First-principles data

Within r2SCAN, γ′-TaCo3 (spin-restricted) is found to have a cell volume per atom of 12 Å^3/atom. Experimentally, TaCo3 (Pm-3m) has a volume of 12.36 Å³/atom (diffraction). Within HSE06, CsRbO (space group F-43m) is found to have a formation energy per atom of -0.8 eV/atom. MgOsGe2 (space group P4_2/mnm) was studied in r2SCAN, where its magnetization M equals 0.0 μ_B/atom. LaMg2RuO6 (space group P21) was studied in r2SCAN, where its ρ equals 5.60 g/cm3, its energy above the convex hull of competing phases equals 51 meV per atom and its cohesive energy (E_coh) equals 5.57 eV/atom.